Calculated properties

Task: estimate the PBEsol result for fcc lanthanum (Fm3̄m).
Answer: average volume per atom 34 Å^3/atom
Experimentally, it has a volume of 37.30 Å³/atom (diffraction).

Task: estimate the PBEsol result for 2H-germanium.
Answer: average volume per atom 23 Å^3/atom
Experiment gives Ge (Fd-3m) a volume of 22.64 Å³/atom (298 K, diffraction).

Task: estimate the PET-OMat-S (machine-learned potential) result for Mn₆IrPt intermetallic (P6̄m2) (+1% biaxial strain in the (0001) plane).
Answer: average volume per atom 12 Å^3/atom

Task: estimate the PET-MAD-S 1.6 (machine-learned potential) result for LiAuO (Fddd) (at 15 GPa).
Answer: average volume per atom 11 Å^3/atom

Q: What does SevenNet-l3i5 (machine-learned potential) give for ZrTi6N7 (C2/m) (+0.75% biaxial strain in the (001) plane)?
A: The average volume per atom is 10 Å^3/atom.

Task: estimate the PET-MAD-S 1.6 (machine-learned potential) result for rubidium silver sulfide (RbAgS) (P4/nmm).
Answer: average volume per atom 26 Å^3/atom

Q: What does MACE-MPA-0 (machine-learned potential) give for AgCuAuSn intermetallic (F4̄3m)?
A: The average volume per atom is 18 Å^3/atom.

Task: estimate the PBEsol result for titanium niobium germanide (TiNbGe₂) (Cmmm) (-0.5% biaxial strain in the (001) plane).
Answer: average volume per atom 16 Å^3/atom

Task: estimate the PBE result for zirconium hafnium niobium nitride (ZrHf₂NbN₄) (Cmmm) (-1.2% uniaxial strain along [010]).
Answer: average volume per atom 11 Å^3/atom

Task: estimate the PBEsol result for zirconium cadmium hydride (ZrCdH₃) (Cmcm).
Answer: average volume per atom 11 Å^3/atom

Q: What does MACE-MPA-0 (machine-learned potential) give for Ba3SrTe4 (Pm-3m)?
A: The average volume per atom is 43 Å^3/atom.

Q: What does PET-OMat-S (machine-learned potential) give for Föppl-structure lithium peroxide (+0.75% biaxial strain in the (0001) plane)?
A: The average volume per atom is 8 Å^3/atom.
Measurements on unstrained LiO (P63/mmc) find a volume of 8.37 Å³/atom (diffraction).